compound	symmetry	case	theory	remark	result	expt.
orthorhombic Np2Te3	Pnma, no. 62	-	DFT-HSE06	-	calculated min. direct gap 0.62 eV	-
(100)-oriented L10 CuAu surface	-	-	DFT-r2SCAN	-	γ_surf 1.29 J m-2	-
tetragonal Hf4TaGe3	I4/mcm, no. 140	-	DFT-PBEsol	-	incompressibility 155 GPa	-
In4SbAs2P	P-42m	-	DFT-r2SCAN	-	ΔE_f -0.32 eV per atom	-
tetragonal Cu5Hg2BeGe2Te10	I-4, no. 82	-	DFT-r2SCAN	-	magnetic moment per atom 0.00 μ_B/atom	-
orthorhombic Cs2CrO4	Cmc21, no. 36	-	DFT-r2SCAN	-	magnetic moment per atom 0.00 μ_B/atom	-
MnP-type IrSi	-	-	DFT-r2SCAN	-	density ρ 12.95 g/cm³; energy relative to competing phases -28 meV/atom; cohesive energy (E_coh) 6.63 eV per atom; density of states at the Fermi energy 0.35 per eV per atom	density = 13.1 g/cm³
(11-22)-oriented hexagonal Mn5Si3B surface	P63/mcm, no. 193	slab: large	learned potential, on a structure that it relaxed and DFT didn't	-	carbon adsorption energy predicted by a machine-learning interatomic potential on a structure optimised by the potential rather than by DFT 2.37 eV; oxygen adsorption energy predicted by a machine-learning interatomic potential on a structure optimised by the potential rather than by DFT -0.90 eV; E_ads(C) − E_ads(O) from an MLIP (MLIP-relaxed structure, no DFT relaxation) 3.27 eV	-
orthorhombic Pb2RuIrO7	Imma, no. 74	neutral V_O	DFT-r2SCAN	-	change in net magnetic moment per vacancy 0.00 μB	-
(102)-oriented orthorhombic CaBe2As2 surface	Pnma, no. 62	-	r2SCAN+rVV10	-	ionization potential (IP) 3.14 eV	-
(-114)-oriented triclinic Na5Fe6O12 surface	P-1, no. 2	-	r2SCAN+U+rVV10	-	work function φ 4.64 eV	-
(110)-oriented monoclinic KTlCS3 surface	Cc, no. 9	-	r2SCAN+rVV10	-	γ_surf 0.27 J m-2	-
rutile TiO2	P42/mnm	-	DFT-PBEsol	-	incompressibility 228 GPa	bulk modulus = 206 GPa (rutile)
monoclinic Ag15Pt2Ir15S32	P2/m, no. 10	-	DFT-r2SCAN	-	ΔE_f -0.39 eV per atom	-
trigonal CoTe3	P-31m, no. 162	-	r2SCAN+rVV10	-	magnetic moment per atom 0.00 μ_B/atom	-
(109)-oriented tetragonal NiAg6Al2 surface	I4/mmm, no. 139	NM calculation	DFT-r2SCAN	-	γ_surf 1.06 J m-2	-
trigonal Li3Hf6N8	P-3m1, no. 164	-	DFT-r2SCAN	-	atomic volume 11.1 Å³ per atom	-
orthorhombic PaHf2O2N3	Cmcm, no. 63	-	DFT-HSE06	-	magnetic moment per atom 0.00 μ_B/atom	-
rhombohedral Si5As6O25	R3, no. 146	-	DD-r2SCANH with spin-orbit coupling	-	difference between the lowest direct and fundamental band gaps (E_dir − E_g) in DD-r2SCANH 0.00 eV	-
(111)-oriented triclinic WSi7Se8S7F surface	P1, no. 1	-	r2SCAN+rVV10	may be polar	γ_surf 0.41 J m-2	-
rhombohedral LaCeN2	R-3m, no. 166	-	DFT-r2SCAN	-	density ρ 7.35 g/cm³; energy relative to competing phases -4 meV/atom; cohesive energy (E_coh) 5.99 eV per atom; density of states at the Fermi energy 0.57 per eV per atom	-
triclinic Ca2CoMnSi2O10	P-1, no. 2	-	DFT-HSE06	-	largest atomic magnetic moment 2.53 μB; magnetization 0.00 T; min(E_non-FM) − E_FM -36 meV per magnetic atom	-
orthorhombic ordered Cd0.2Zn0.8O	Pna21, no. 33	-	DFT-HSE06	-	ΔE_f -1.43 eV per atom	-
tetragonal NiNb2O6	P42/mnm, no. 136	-	r2SCAN+U+rVV10	-	atomic volume 11.2 Å³ per atom	NiNb2O6 (Pbcn): volume = 11.09 Å³/atom (diffraction)
triclinic Tl2Sr12Zn25O39	P1, no. 1	NM calculation	DFT-HSE06	-	density ρ 6.27 g/cm³	-
pyrochlore Lu2Sn2O7	-	-	a learned potential, on slabs that it relaxed and DFT didn't	-	weighted surface energy ⟨γ⟩ from the Wulff construction (slabs optimised with an ML potential, not with DFT) 1.60 J m-2; area fraction of the dominant facet family in the Wulff shape (MLIP-relaxed slabs, no DFT relaxation) 94 %; flatness of the equilibrium crystal shape from slabs relaxed with a machine-learning potential rather than DFT 1; equilibrium morphology elongation (slabs optimised with an ML potential, not with DFT) 1; ECS sphericity from MLFF-relaxed slabs without DFT relaxation 0.91	-
hexagonal YAl2	P6/mmm, no. 191	-	DFT-r2SCAN	-	atomic volume 21.0 Å³ per atom	-
(151)-oriented monoclinic Sc2Zr7N10 surface	C2/m, no. 12	-	DFT-r2SCAN	-	work function φ 2.33 eV	-
tetragonal Ta2ReAu	P4/nmm, no. 129	-	DFT-r2SCAN	-	calculated electronic band gap 0.00 eV	-
monoclinic Zn7Ge(SH)16	C2, no. 5	-	derived from HSE06, and from the study of self-trapping (r2SCAN, with the carrier's self-interaction removed), with any spin-orbit correction	-	calculated conduction band minimum relative to the small hole polaron level, with any spin-orbit correction to E_g 1.76 eV	-
CuCoS2	I-42d	neutral Cu vacancy, Cu-rich	DFT-r2SCAN	-	formation energy E_f 1.50 eV	-
triclinic CaMg15Ge16AsN31	P1, no. 1	-	r2SCANh	-	magnetic moment per atom 0.00 μ_B/atom	-